PBEsol gives PbZn3S4 (space group R3m) a cell volume per atom of 22.1 A^3/atom.
r²SCAN predicts that Zr3Ge4 (space group Cmcm) (+2% biaxial strain in the (100) plane) has a cell volume per atom of 19.2 A^3/atom.
HSE06+D3 predicts that C6H18N8O6S2 (space group P-1) (-2.4% biaxial strain in the (001) plane) has a cell volume per atom of 8.8 A^3/atom. Measurements on unstrained C6H18N8O6S2 (P-1) find a volume of 9.19 Å³/atom (100 K, diffraction).
PET-MAD-S 1.6 (machine-learned potential) predicts that Mg4CdHgSn2Se8 (space group Pm) has a cell volume per atom of 28.2 A^3/atom.
LDA predicts that Cd6Cu (space group R-3) (remark: doubtful: it relaxed to a cell whose proportions differ from the given one's by over 8%) has a cell volume per atom of 18.4 A^3/atom.
PBEsol gives SrIn3 (space group Pm-3m) a cell volume per atom of 27.1 A^3/atom.
MACE-MPA-0 (machine-learned potential) gives RhPd3 (space group Pmmn) a cell volume per atom of 15.2 A^3/atom.
HSE06 gives Rb2SrSn2S4 (space group C2/m) a cell volume per atom of 31.0 A^3/atom.
PBEsol gives SiC7 (space group Cm) a cell volume per atom of 6.8 A^3/atom.
r²SCAN+D3(BJ) predicts that monoclinic benzene (C6H6) has a cell volume per atom of 9.2 A^3/atom. Experimentally, it has a volume of 8.58 Å³/atom (296 K, diffraction).
r²SCAN gives TaCu2 (space group Immm) a cell volume per atom of 13.7 A^3/atom.
CHGNet 0.3.0 (machine-learned potential) gives Ba2IrNiO6 (space group Fm-3m) a cell volume per atom of 13.6 A^3/atom.
r²SCAN gives Li2BaCd2Ge2 (space group R-3m) (+2% uniaxial strain along [1-100]) a cell volume per atom of 23.1 A^3/atom.
PBEsol predicts that BaLuCuNiO5 (space group P4mm) has a cell volume per atom of 11.8 A^3/atom.
r²SCAN predicts that white tin (Sn) (-1.2% uniaxial strain along [001]) has a cell volume per atom of 27.5 A^3/atom. Experimentally, unstrained Sn (I41/amd) has a volume of 27.05 Å³/atom (diffraction).
r²SCAN+D3(BJ) predicts that SbPOCl8 (space group Pnma) has a cell volume per atom of 26.1 A^3/atom. As measured, SbPOCl8 (Pnma) has a volume of 26.86 Å³/atom (diffraction).
PBEsol gives Sc4FeSeS2 (space group P2/m) a cell volume per atom of 18.0 A^3/atom.
PET-MAD-S 1.6 (machine-learned potential) gives Sn2GeSeTe2 (space group P3m1) (-1% biaxial strain in the (0001) plane) a cell volume per atom of 29.6 A^3/atom.
WC predicts that BaZrO3 (space group I4/mcm) has a cell volume per atom of 14.7 A^3/atom. Measurements on BaZrO3 (Pm-3m) find a volume of 14.73 Å³/atom (diffraction).
MACE-MPA-0 (machine-learned potential) gives Ta3Ni4 (space group I4/mmm) (-1% uniaxial strain along [100]) a cell volume per atom of 14.0 A^3/atom.
r²SCAN predicts that Cs2KHTe2O8 (space group C2/m) has a cell volume per atom of 20.0 A^3/atom.
r²SCAN gives Pb3CdS4 (space group P4/mmm) a cell volume per atom of 25.3 A^3/atom.
rev-vdW-DF2 predicts that PbCO3 (space group Pmmn) has a cell volume per atom of 12.4 A^3/atom. Experimentally, PbCO3 (Pnma) has a volume of 13.54 Å³/atom (diffraction).
HSE06 predicts that LiTiIrSn (space group F-43m) has a cell volume per atom of 15.2 A^3/atom.
PBEsol predicts that TiWCo3 (space group Cc) has a cell volume per atom of 12.2 A^3/atom.
PET-OMAD-S (machine-learned potential) gives SnGe4 (space group R-3m) a cell volume per atom of 25.0 A^3/atom.
SevenNet-l3i5 (machine-learned potential) gives Ti3Nb2V2N7 (space group R3m) (at 5 GPa) a cell volume per atom of 9.6 A^3/atom.
r²SCAN gives BaZrSnO5 (space group C2/c) a cell volume per atom of 16.2 A^3/atom.
PBEsol predicts that Ti3RuZn2 (space group I4/mmm) (I4/mmm order with 56% unlike pairs) has a cell volume per atom of 14.6 A^3/atom.
PBEsol gives ZnMoN2 (space group P-3m1) a cell volume per atom of 9.9 A^3/atom.
PBEsol+D3 gives CaF2 (space group P63/mmc) a cell volume per atom of 11.5 A^3/atom. When CaF2 (Fm-3m) is measured, the volume is 13.59 Å³/atom (diffraction).
PBEsol predicts that AlB2-type CrB2 has a cell volume per atom of 7.4 A^3/atom. Measurements on CrB2 (P6/mmm) find a volume of 7.82 Å³/atom (diffraction).